Computed values

With MACE-MPA-0 (machine-learned potential), we obtain for neutral interstitial O (O_i) in cuprite dicopper oxide (24-atom cell, O-rich) an energy of formation of 0.15 eV.
With PBEsol+SOC, we obtain for the (110) surface of zinc-blende GaP [F-43m] (3.9 Å film) an ionization potential of 5.66 eV. When the (110) surface of GaP (F-43m) is measured, the ionisation energy is 5.95 eV ((110) face).
With PBE0@PBE, we obtain for an AgAuI2(11-20) slab [#160] (9.1 Å film) (remark: doubtful: the cells may differ in a second way, such as a distortion that only some of them made, so their differences needn't come from the stated change) a calculated band gap of 3.42 eV.
With HSE06@PBE, we obtain for rock salt NaCl [#225] a calculated band gap of 6.50 eV. Experiment gives it a band gap of 9.0 eV.
With HSE06 hybrid DFT, we obtain for an As3GaIn2(1 0 0) slab [#119] (8.4 Å film) a calculated band gap of 1.56 eV.
With DFT (PBE), we obtain for a Sb-on-Ge substitution (Sb_Ge) in ordered Ge0.5Si2.5N4 [#166] (1 in 4) (remark: doubtful) a total spin moment ms of the cell of 0.314 Bohr magnetons and a highest spin moment of any atom of 0.037 Bohr magnetons.
Calculations on a neutral vacant O site (Va_O) (site 1 of 4) in CdO8W2Zn [#3] (24-atom cell, from the pure elements) with DFT (PBEsol) yield an energy of formation of 4.25 eV.
Calculations on a neutral Ru-on-Ge antisite defect (Ru_Ge) in GeRu [#221] (32-atom cell) with DFT (PBEsol) (remark: doubtful) yield a total spin moment ms of the cell of 0.296 Bohr magnetons and a highest spin moment of any atom of 0.275 Bohr magnetons.
With DFT-LDA, we obtain for a 2D slab of Al8S3SeTe4 an electron band mass of 0.42 mₑ.
With HSE06 hybrid DFT, we obtain for an ordered In0.2Ga0.8As(1 0 0) slab [#82] (13.7 Å film) a calculated min. direct gap of 1.386 eV. Experimentally, In0.2Ga0.8As (alloy, F-43m) has a band gap of 1.13 eV (film, 300 K, direct; epitaxial single crystal on (100) GaAs, n = 1e17-1e18 cm-3, electroreflectance).
With DFT (PBEsol), we obtain for a Sb-on-Al substitution (Sb_Al) in AlNSc3 [#221] (1 in 7) an a-axis lattice constant of 4.377 Å, a mean dopant–neighbour distance over the 12 closest atoms of 3.124 Å and a volume change per atom of 0.105 %.
Calculations on an ordered Sc0.5Al0.5N(0 1 0) slab [#33] (13.7 Å film) with DFT (PBEsol) yield an EA of 2.04 eV.